Simulation summary

Calculations on rock-salt zinc(II) oxide (Fm-3m) with revPBE yield a cell volume per atom of 10.4 A^3/atom. In the lab, ZnO (P63mc) shows a volume of 11.90 Å³/atom (298 K, diffraction).
With LDA, we obtain for a (001) film of Sn (about 9 Å thick, with Bi for the outermost Sn) a density of states N(E) averaged over approximately E_F ± 0.2 eV of 0.538 states/eV per atom.
Calculations on a nanosheet of ordered InTe0.25Se0.25S0.5 with HSE06@PBE (remark: doubtful) yield an E_vac − E_CBM of 4.38 eV.
With PBEsol, we obtain for the (10-10) surface of hexagonal Laves phase Os2Sc (13.4 Å slab) a surface energy γ of 2.73 J/m^2.
Calculations on the (110) surface of tetragonal SrC2 (I4/mmm) (8.7 Å film) with PBEsol yield an E_vac − E_CBM of 2.94 eV.
With rev-vdW-DF2, we obtain for the (10-10) surface of wurtzite indium(III) nitride (P63mc) (9.3 Å slab) a valence band maximum below the vacuum level of 5.40 eV.
Calculations on the (101) surface of LaRu2P2 (I4/mmm) (3.8 Å film) with PBEsol yield a density of states N(E) averaged over approximately E_F ± 0.2 eV of 1.034 states/eV per atom.
With PBEsol, we obtain for the (110) surface of tetragonal NiCoFe2 (P4/mmm) (6.8 Å slab) a density of states N(E) averaged over approximately E_F ± 0.2 eV of 1.242 states/eV per atom, an electron spin polarization in an energy window around E_F of -28.77 % and a largest atomic spin magnetic moment of 2.736 Bohr magnetons.